At the r2SCAN level, RuAlCo in Pmm2, No. 25 (remark: not the ground state) shows a density of states within about 0.2 eV of the Fermi level of 0.500 states/eV per atom, a spin polarisation near the Fermi level of -11.48 % and a largest spin moment on one atom of 1.484 μB.
At the r2SCAN level, post-perovskite MgGeO3 (-2% (100) biaxial strain) shows a median energy of the optical transitions of 12.06 eV, an energy relative to the unstrained cell of 12.11 meV/atom and a mean in-plane stress, positive in tension of -10.51 GPa.
At the r2SCAN level, Ti3Rh4Ni in P4/mmm, No. 123 (remark: doubtful: the average over energy may be far from the value at the Fermi level itself, and can even change the other way) shows a density of states within about 0.2 eV of the Fermi level of 0.509 states/eV per atom.
At the rev-vdW-DF2 level, Hf2VS2Se4 in Cm, No. 8 shows an energy of formation of -1.20 eV/atom.
In the lab, C18H10Cl2O2S2 (P-1) shows an optical gap of 2.08 eV (295 K, optical spectroscopy). According to r²SCAN50, C18H10Cl2O2S2 in P-1, No. 2 has a theoretical band gap of 4.36 eV.
According to SevenNet-l3i5 (machine-learned potential), TaIr3Ga2 in P4/mmm, No. 123 (P = 5 GPa) has a volume of 14.9 Å³/atom.
At the r2SCAN level, WNbPt2 in Cmmm shows a density of states within about 0.2 eV of the Fermi level of 0.719 states/eV per atom, a mean Fermi velocity of 4.217 10⁵ m/s, a shear modulus (Hill average) of 137.0 GPa, a Young's modulus (Hill average) of 354.1 GPa, a Poisson's ratio (Hill average) of 0.292 and a longitudinal speed of sound in a polycrystal of 5.147 km/s.
According to PBEsol, ZnSnGePAs in P1, No. 1 (-2% (001) biaxial strain) has a volume of 20.9 Å³/atom.
According to PBEsol, MnNi5Cu6 in Immm, No. 71 has a density of states within about 0.4 eV of the Fermi level of 1.015 states/eV per atom, a spin polarisation near the Fermi level of -12.16 %, a shear modulus (Hill average) of 69.75 GPa, a Young's modulus (Hill average) of 186.2 GPa, a largest spin moment on one atom of 3.377 μB and a Poisson's ratio (Hill average) of 0.335.
According to r2SCAN, Ag6SnSO8 in I41/amd has an energy of formation of -0.80 eV/atom.
At the r2SCAN level, In4Ga3AlSb8 in P-4m2, No. 115 shows a volume of 32.0 Å³/atom.
According to PBEsol+DMFT, Mn2CoSn in F-43m, No. 216 (P = 20 GPa) has a largest lasting moment of a d shell in the paramagnet of 3.153 μB and a largest instantaneous moment of a d shell of 3.390 μB.
At the r2SCAN level, Mg2Zn3SSe4 in R3m, No. 160 ((10-10) plane strained biaxially by +3%, remaining dimensions unchanged) shows a hole mass (harmonic mean over directions) of 0.427 m_e, an energy relative to the unstrained cell of 17.09 meV/atom and a mean in-plane stress, positive in tension of 3.745 GPa.
According to r2SCAN, RbPbBr3 in Pnma, No. 62 (cell parameters taken from CsPbBr3) has a mean distance to the nearest neighbour of 3.121 Å and a mean distance from the Rb site to its 9 nearest neighbours of 3.766 Å.
According to r2SCAN, Ba3ZrTi2O9 in Amm2 (at 12 GPa) has a lattice constant a of 4.006 Å, a lattice constant b of 5.626 Å, a lattice constant c of 16.88 Å, a density of 6.486 g/cm³, a mean distance to the nearest neighbour of 2.119 Å and a shortest distance from Zr to its first shell of neighbours of 2.003 Å.
At the GAM level, FeAu in Pm-3m, No. 221 (remark: not the ground state) shows a net moment of 1.58 μB/atom.